Simulation summary

formula  symmetry  case  measured  theory  remark  result
zinc oxide (ZnO)  R3m, rhombohedral  (11-20) face, 9.7 Å film  ZnO (P63mc): electron affinity 4.38 eV ((11-20) face)  r2SCAN+D3(BJ)-ATM  -  electron affinity χ 4.53 eV
BiO5RbSr2 (100)  Immm, orthorhombic  6.3 Å film  -  HSE06  -  surface formation energy 0.69 J/m²
CN4Ta5  P-6m2, hexagonal  B on the N site (BN) (site 2 of 2), 1 in 16  -  HSE06  -  mean density of states in a window of roughly ±0.4 eV centred on E_F 0.328 states/eV per atom
ZrTiAu6  C2/m  Na substituting for Zr, 1 in 4  -  r²SCAN  -  ΔE_sub 1.22 eV
Co4NbNi  F-43m, cubic  Ta on the Nb site (TaNb), 1 in 4  -  AM05  doubtful: it includes the strain energy of another functional's geometry  ΔE_sub -0.18 eV
LaIr2GaGe  P4/nmm  -  -  r²SCAN  -  mean density of states in a window of roughly ±0.2 eV centred on E_F 0.581 states/eV per atom
MnCoGa  I4mm  (110) surface, 8.3 Å film  -  HSE06  doubtful  workfunction 4.51 eV
AuBi2CuTe6  Cm, monoclinic  -  -  HSE06  -  cell volume per atom 33.5 A^3/atom
Ge2LaRhZn (100)  I-4m2, tetragonal  4.2 Å film  -  r2SCAN+SOC  -  calculated bandgap 0.00 eV
TiV2 (10-10)  P63/mmc, hexagonal  13.0 Å film  -  LDA  doubtful: it includes the strain energy of another functional's geometry  surface formation energy 2.34 J/m²
Cl6SnSrTl2  R3, rhombohedral  Se on the Cl site (SeCl) (site 2 of 2), 1 in 18  -  r2SCAN+rVV10  doubtful: it relaxed to a cell whose proportions differ from the given one's by over 8%  net spin magnetic moment per cell 1 Bohr magnetons; max. atomic spin moment m_s 0.280 Bohr magnetons
Pd2S2Y7  -  film with its surfaces parallel to the (010) planes, about 15 Å thick (on the ordered crystal's own axes), with La for the outermost Y  -  SG4  -  workfunction 3.25 eV
B2CRh2Y (100)  I4/mmm, tetragonal  3.7 Å film  -  r2SCAN+SOC  -  surface formation energy 1.99 J/m²
InSbGeTe4  R3m  sheet, 2 layers  -  r2SCAN+rVV10  -  avg. NN distance r_NN 2.947 Å; thickness excluding van der Waals radii 24.19 Å; mean interlayer d-spacing 13.64 Å
CSi11  P3m1, trigonal  B on the C site (BC), 1 in 4  -  r²SCAN  -  a 3.714 Å; unit-cell parameter c 18.65 Å; average distance from the dopant site to its nearest neighbor 2.017 Å; volume change per atom 0.264 %
Bi2SiTi4  I4/mcm, tetragonal  -  -  HSEsol  -  calculated bandgap 0.00 eV